Calculated properties

Compound  Symmetry  Case  Method  Remark  Result  experimental value
Sn4S6TeSe  R3m  -  SCAN  -  directional harmonic mean hole mass ⟨1/m<sub>h</sub>*⟩⁻¹ 0.803 m0  -
brookite titanium dioxide  Pbca  (0 1 0) facet, t<sub>film</sub> = 4.6 Å  DFT-HSE06  -  CBM depth below vacuum 4.26 eV  TiO2 (rutile, P42/mnm): electron affinity = 4 eV (single crystal, derived from Au barrier height, assuming effective mass 9 m0, Au Schottky barrier)
D022 NbAl3  I4/mmm  Ge substituting for Al (site 2 of 2), 1 in 27  DFT-PBE  -  density of electronic states g(E) within roughly 0.4 eV on either side of the Fermi level 0.159 states/eV per atom  -
Ge<sub>2</sub>S<sub>5</sub>SbSc  P3m1  sheet, 1L  DFT (LDA)  -  calculated E<sub>g</sub>^dir 0.851 eV  -
Ba<sub>2</sub>O<sub>9</sub>Sn<sub>3</sub>Sr  P-3m1  -  DFT (LDA)  -  atomic volume 13.5 Å3/atom  -
CdMnSe<sub>2</sub>  R3m  (11-20) facet, t<sub>film</sub> = 8.6 Å  PW91  -  highest spin moment of any atom 4.227 μB  -
AlO<sub>6</sub>Pb<sub>2</sub>Ta  P4/mmm  W<sub>Ta</sub>, 1-in-4 replacement  MS2  doubtful: it includes the strain energy of another functional's geometry  ΔE<sub>sub</sub> 3.34 eV  -
Ag<sub>3</sub>Sn  R-3m  -  PET-MAD-S 1.6 (machine-learned potential)  -  atomic volume 19.0 Å3/atom  Ag3Sn (Pmmn): volume = 18.49 Å³/atom (diffraction)
Pb2TeS  R-3m  (11-20) surface, 4.4 Å film  DFT (LDA)  -  calculated energy band gap 1.41 eV  -
BaCuGaP<sub>2</sub>  I-4m2  Ge<sub>Ga</sub>, 1-in-5 replacement  DFT-PBE  -  density of electronic states g(E) within roughly 0.4 eV on either side of the Fermi level 0.188 states/eV per atom  -
AsGe<sub>5</sub>P<sub>5</sub>Si  Cm  sheet, 2 layers thick  HSE06@PBE  doubtful  VBM depth below vacuum 5.30 eV  -
As2STe2  Cm  (010) surface, 5.9 Å film  DFT-PBEsol  -  CBM depth below vacuum 4.42 eV  -
antimony telluride (Sb<sub>2</sub>Te<sub>3</sub>)  R-3m  Cu<sub>i</sub><sup>0</sup>, Sb-rich environment, 35 atoms per supercell  SevenNet-0+D3(BJ) (machine-learned potential)  -  formation energy 0.76 eV  -
Ge<sub>3</sub>Si<sub>11</sub>  Imm2  -  SCAN  doubtful: it includes the strain energy of another functional's geometry  enthalpy of formation 0.02 eV per atom  -
HfO<sub>3</sub>S<sub>2</sub>SeZr  -  sheet  HSEsol  doubtful  CBM depth below vacuum 3.98 eV  -
GaInS<sub>2</sub>  R3m  -  DFT (LDA)  -  directional harmonic mean hole mass ⟨1/m<sub>h</sub>*⟩⁻¹ 0.297 m0  -
S<sub>3</sub>SeW<sub>2</sub>  Cm  sheet, 1L  PET-OMat-S+D3(BJ) (machine-learned potential)  -  enthalpy of formation -0.75 eV per atom  -
γ-cesium lead iodide  Pnma  -  WC  doubtful: it includes the strain energy of another functional's geometry  enthalpy of formation -1.36 eV per atom  formation enthalpy = -538.9 kJ/mol (solution calorimetry in DMSO)
Co<sub>2</sub>Fe<sub>3</sub>Ni  Cmmm  -  DFT-r2SCAN  -  density of electronic states g(E) within roughly 0.4 eV on either side of the Fermi level 0.688 states/eV per atom; degree of spin polarisation around E<sub>F</sub> -60.87 %; highest spin moment of any atom 3.034 μB  -
L12 Cu<sub>3</sub>Pt  -  V<sub>Pt</sub><sup>0</sup>, Cu-rich environment, 32 atoms per supercell  SevenNet-0 (machine-learned potential)  -  formation energy 0.87 eV  -
rock-salt rubidium fluoride  -  -  DFT-PBE  -  atomic volume 23.6 Å3/atom  volume = 22.43 Å³/atom (diffraction)
CdS<sub>2</sub>Zn  P3m1  Au<sub>Cd</sub> (site 1 of 2), x_Au = 25%  DFT-PBEsol  doubtful  net spin magnetic moment per cell 0.102 μB; highest spin moment of any atom 0.042 μB  -
FeI<sub>4</sub>Ni  P2<sub>1</sub>/m  sheet, 1L  DFT-HSE06  -  highest spin moment of any atom 3.598 μB  -
rhombohedral molybdenum disulfide  -  sheet, 2 layers thick  rVV10  -  cleavage energy E<sub>cl</sub> 0.49 J m⁻²  -
bismuth (Bi)  -  (11-20) film, t ≈ 14 Å, outermost Bi atoms replaced with Ge  DFT-PBE  doubtful  work function 4.44 eV  -
S<sub>3</sub>Sb<sub>4</sub>Te<sub>3</sub>  -  V<sub>S</sub><sup>0</sup> (3-fold site) in a sheet, 20-atom host supercell  DFT-PBE  -  CBM depth below vacuum 4.49 eV  -
AlN<sub>3</sub>Sc<sub>2</sub>  P4/mmm  C<sub>N</sub> (next to 2 Al and 4 Sc), 1-in-24 replacement  DFT-r2SCAN  -  calculated energy gap between occupied and unoccupied states 0.000 eV  -
HfSSe  P2<sub>1</sub>/m  -  DFT (LDA)  doubtful: it includes the strain energy of another functional's geometry  enthalpy of formation -1.51 eV per atom  -
lithium hydride (LiH)  Fm-3m  (1 1 0) facet, t<sub>film</sub> = 11.4 Å  DFT (LDA)  -  calculated E<sub>g</sub>^dir 2.727 eV  -
Ag<sub>4</sub>GePb<sub>2</sub>S<sub>8</sub>Si  C2  -  DFT-PBEsol  -  density of electronic states g(E) within roughly 0.4 eV on either side of the Fermi level 0.114 states/eV per atom  -
InTe  I4/mmm  under +1% of biaxial strain in the (001) plane  DFT (LDA)  -  density of electronic states g(E) within roughly 0.4 eV on either side of the Fermi level 0.426 states/eV per atom  -
NaCl-type thallium iodide  -  (1 1 0) facet, t<sub>film</sub> = 7.6 Å  DFT (LDA)  -  calculated energy band gap 1.63 eV  bulk TlI (Cmcm): band gap = 2.79 eV